When LiCrS2 (P-3m1) is measured, the volume is 15.57 Å³/atom (diffraction).
Q: What does SevenNet-l3i5 (machine-learned potential) give for monoclinic LiCrS$_{2}$ in C2/m, No. 12?
A: The mean atomic volume is 16 Å^3/atom.

Q: What does GFN1-xTB (tight binding) give for trigonal Pb$_{2}$Si$_{6}$C$_{5}$Ge$_{3}$ in P3m1, No. 156?
A: The mean atomic volume is 17 Å^3/atom.